GGA-PBE gives niobium substituting for antimony (Nb_Sb) in LaSbTe (space group Cmme, No. 67) (at a (110) biaxial strain of +0.8% (ordered structure's axes), site fraction 1/8) a unit cell dimension a of 6.211 Å, a unit-cell parameter b of 6.306 Å, a cell parameter along the c axis of 9.719 Å, a mean dopant–neighbour distance over the 8 closest atoms of 3.219 Å and a volume change per atom of -0.505 %.
HSEsol gives VNbO4 (space group Pmma, No. 51) a magnetization M of 0.3 μ_B/atom.
GGA-PBEsol gives NbGaC2 (space group P-3m1, No. 164) a near-Fermi-level density of states (DOS, window half-width ≈ 0.2 eV) of 0.122 states/eV per atom.
WC gives zinc substituting for aluminum (Zn_Al) in AlBN2 (space group P3m1, No. 156) (1 in every 9 substituted) (remark: doubtful: it includes the strain energy of another functional's geometry) a substitution energy E_sub of 4.1 eV.
PW91 gives the (11-20) face of ω-Ti (11.3-Å-thick slab) a near-Fermi-level density of states (DOS, window half-width ≈ 0.2 eV) of 1.480 states/eV per atom.
GGA-PBEsol gives the (1 0 0) face of TaW (space group Cmmm, No. 65) (8.0-Å-thick slab) a near-Fermi-level density of states (DOS, window half-width ≈ 0.2 eV) of 1.045 states/eV per atom.
GGA-PBEsol gives TiRh3 (space group Pm-3m, No. 221) a near-Fermi-level density of states (DOS, window half-width ≈ 0.4 eV) of 0.848 states/eV per atom.
GGA-PBEsol gives the (0 1 0) face of ordered Cd0.5Zn0.5Se (space group Cm, No. 8) (10.3-Å-thick slab) a computed smallest direct gap of 1.563 eV. Experiment gives bulk Cd0.5Zn0.5Se (alloy, F-43m) a band gap of 2.1 eV (experimental value quoted from Adachi's 2009 compilation).
PET-MAD-S 1.6 (machine-learned potential) predicts that YAl5N6 (space group P2/m) has a volume per atom of 9 Å^3/atom.
GGA-PBE gives a neutral Sb interstitial in In2Al3Sb5 (space group Cm) (30-atom cell, from the pure elements) a defect formation enthalpy ΔHf of 2.4 eV.
r²SCAN predicts that vanadium substituting for niobium in Ta2NbC3 (space group P-3m1, No. 164) (1 in every 4 substituted) has a substitution energy E_sub of 0.5 eV.
LDA predicts that the (010) surface of GeSiC (space group C2/m) (5.1 Å film) (remark: doubtful: it includes the strain energy of another functional's geometry) has a surface energy σ of 1.5 J/m^2.
r²SCAN predicts that the (11-20) surface of NiAs-type NiTe (space group P63/mmc) (4.0 Å film) has a surface energy σ of 0.3 J/m^2.
vdW-DF-cx gives the (11-20) face of Ge3C (space group P3m1, No. 156) (3.6-Å-thick slab) a valence band maximum below the vacuum level of 4.5 eV.
GGA-PBEsol predicts that the (1 0 0) face of MnFe6 (space group C2/m, No. 12) (10.1-Å-thick slab) (remark: doubtful: it includes the strain energy of another functional's geometry) has a surface energy σ of 3.2 J/m^2.
GGA-PBE gives Ni substituting for Li in LiSrSbS3 (space group P21/c) (1 in 4) a substitution energy E_sub of 2.6 eV.